Computed values

DFT (PBEsol) predicts that NbMnIn intermetallic (P6_3/mmc, hexagonal) has a VRH-averaged elastic modulus E of 133.3 GPa, an elastic modulus C11 of 212.2 GPa, an elastic modulus C12 of 133.3 GPa, an elastic modulus C13 of 56.57 GPa, an elastic modulus C33 of 232.7 GPa and an elastic modulus C44 of 44.90 GPa.
DFT (PBEsol) gives Ti2Ag2CoCuAl2 (P-4m2, tetragonal) a VRH-averaged elastic modulus E of 99.51 GPa, an elastic modulus C11 of 226.2 GPa, an elastic modulus C12 of 76.25 GPa, an elastic modulus C13 of 136.6 GPa, an elastic modulus C33 of 165.0 GPa and an elastic modulus C44 of 68.76 GPa.
DFT (PBEsol) gives the manganese zinc germanide Mn3ZnGe2 (P6/mmm, hexagonal) a VRH-averaged elastic modulus E of 171.4 GPa, an elastic modulus C11 of 158.9 GPa, an elastic modulus C12 of 42.59 GPa, an elastic modulus C13 of 55.95 GPa, an elastic modulus C33 of 280.1 GPa and an elastic modulus C44 of 78.64 GPa.
r2SCAN meta-GGA gives MoCo intermetallic (Pm-3m, cubic) (remark: not the ground state; doubtful) a VRH-averaged elastic modulus E of 135.1 GPa.
DFT (PBEsol) predicts that CoAu2In (Pmmm) has a VRH-averaged elastic modulus E of 125.9 GPa, a max. Γ phonon freq. (computed cell) of 180.1 cm⁻¹, a Poisson's ratio from the Hill-averaged bulk and shear moduli of 0.358, a vL (polycrystal) of 3.766 km s⁻¹, a polycrystalline transverse sound velocity of 1.773 km s⁻¹ and a Debye temperature from elastic constants of 235.9 K.
DFT (PBEsol) predicts that Ca3Ag2In intermetallic (P4/mmm, tetragonal) has a VRH-averaged elastic modulus E of 54.94 GPa, an elastic modulus C13 of 33.58 GPa, an elastic modulus C33 of 58.61 GPa and an elastic modulus C44 of 30.16 GPa.
DFT (PBEsol) gives TaFeIrNi intermetallic (Pmmm, orthorhombic) a VRH-averaged elastic modulus E of 353.8 GPa, a Poisson's ratio from the Hill-averaged bulk and shear moduli of 0.280, a vL (polycrystal) of 5.386 km s⁻¹, a polycrystalline transverse sound velocity of 2.978 km s⁻¹ and a Debye temperature from elastic constants of 420.2 K.
DFT (PBEsol) predicts that FeCu2Ga intermetallic (P4/mmm, tetragonal) has a VRH-averaged elastic modulus E of 196.3 GPa, an elastic modulus C11 of 226.7 GPa, an elastic modulus C12 of 146.3 GPa, an elastic modulus C13 of 130.1 GPa, an elastic modulus C33 of 239.4 GPa and an elastic modulus C44 of 98.57 GPa.
r2SCAN meta-GGA predicts that InSbSe2 (P4/mmm, tetragonal) (remark: doubtful: the cell is unstable against strain in DFT) has a VRH-averaged elastic modulus E of 56.43 GPa, a Poisson's ratio from the Hill-averaged bulk and shear moduli of 0.343, a vL (polycrystal) of 3.728 km s⁻¹, a polycrystalline transverse sound velocity of 1.824 km s⁻¹ and a Debye temperature from elastic constants of 206.1 K.
DFT (PBEsol) predicts that Hf5Fe4Al (P4/mmm) has a VRH-averaged elastic modulus E of 164.1 GPa, an elastic modulus C11 of 264.0 GPa, an elastic modulus C12 of 88.38 GPa, an elastic modulus C13 of 138.1 GPa, an elastic modulus C33 of 202.2 GPa and an elastic modulus C44 of 66.45 GPa.
HSE06 hybrid DFT gives the zirconium tin carbide Zr2SnC (P6_3/mmc, hexagonal) (keeping the Zr2GeC lattice) a VRH-averaged elastic modulus E of 295.1 GPa, an elastic modulus C11 of 323.1 GPa, an elastic modulus C12 of 127.9 GPa, an elastic modulus C13 of 151.9 GPa, an elastic modulus C33 of 374.7 GPa and an elastic modulus C44 of 151.9 GPa. When unstrained Zr2SnC (P63/mmc) is measured, the Young's modulus is 178 GPa.
DFT (PBEsol) gives TaWCo4 intermetallic (P-3m1, trigonal) (remark: doubtful: the cells may be in different spin or electronic states, so their differences needn't come from the stated change) a VRH-averaged elastic modulus E of 341.4 GPa.
DFT (PBEsol) predicts that LiZrPt2 intermetallic (P4/mmm, tetragonal) (remark: doubtful) has a VRH-averaged elastic modulus E of 144.7 GPa, a Poisson's ratio from the Hill-averaged bulk and shear moduli of 0.346 and a vL (polycrystal) of 4.221 km s⁻¹.
DFT (PBEsol) predicts that the lutetium cobalt arsenide LuCo2As2 (I4/mmm, tetragonal) has a VRH-averaged elastic modulus E of 170.4 GPa, an elastic modulus C11 of 227.9 GPa, an elastic modulus C12 of 83.46 GPa, an elastic modulus C13 of 109.1 GPa, an elastic modulus C33 of 229.4 GPa and an elastic modulus C44 of 69.23 GPa.
DFT (PBEsol) gives rock-salt InN a VRH-averaged elastic modulus E of 263.0 GPa.